DFT results

PET-OMAD-S (machine-learned potential) gives rhombohedral ordered Mg$_{0.5}$Zn$_{0.5}$O (R$\bar{3}$m) a softest optical mode frequency at q = 0 (negative if unstable) of 173.9 1/cm.

r²SCAN predicts that hexagonal nickel(II) telluride has a phonon-limited in-plane resistivity ρ$_{ab}$ at room temperature of 22.15 μΩ-cm, a phonon-induced electrical resistivity in the c direction at room temperature of 15.50 μΩ-cm, an electron-phonon interaction constant lambda of 0.529 and an electron mean free path at room temperature of 5.302 nm.

r²SCAN gives cubic AuAg$_2$Ge (F$\bar{4}$3m) a theoretical bandgap energy of 0.00 eV.

LDA gives vacancy-ordered double perovskite cesium tellurium iodide (under 1.5 GPa) (remark: without LO-TO splitting) a highest Γ-point phonon frequency of 179 1/cm.

In experiments on PbAs2O6 (P-31m), the density is 6.42 g/cm³ (288 K, specific gravity 15/15 C, crystalline salt) and a = 4.87, c = 5.49 Å (PbSb2O6 type). GGA-PBEsol gives trigonal PbAs$_2$O$_6$ (P$\bar{3}$1m) a ρ of 6.538 g cm⁻³, an average nearest-neighbor distance ⟨d$_{NN}$⟩ of 1.932 Å, a unit-cell parameter a of 4.925 Å, a lattice constant c of 5.478 Å and a ⟨d⟩ from the As site to its 6 NNs of 1.857 Å.

GGA-PBEsol predicts that WC-type molybdenum monocarbide (-1.5% [11$\bar{2}$0] uniaxial strain) has a mean density of states in a window of roughly ±0.2 eV centred on E$_F$ of 0.208 states/eV per atom, an average Fermi velocity of 5.732 10⁵ m/s, an isotropically averaged Drude plasma energy of 4.281 eV, a (ρλ)_avg over directions of 16.28 10⁻¹⁶ Ω m², an elastic strain energy of 4.276 meV/atom and an axial stress under uniaxial loading (tensile positive) of -8.852 GPa.

When unstrained GaN (P63mc) is measured, the volume is 11.52 Å³/atom (diffraction). GFN1-xTB (tight binding) predicts that alpha-gallium nitride ((11$\bar{2}$0) plane strained biaxially by -1.6%) has a volume per atom of 12.7 Å^3/atom.

GGA-PBEsol predicts that cubic BiH$_3$ (Pm$\bar{3}$m) has a ρ of 4.896 g cm⁻³, an average nearest-neighbor distance ⟨d$_{NN}$⟩ of 2.079 Å, a unit-cell parameter a of 4.158 Å and a ⟨d⟩ from the Bi site to its 6 NNs of 2.079 Å.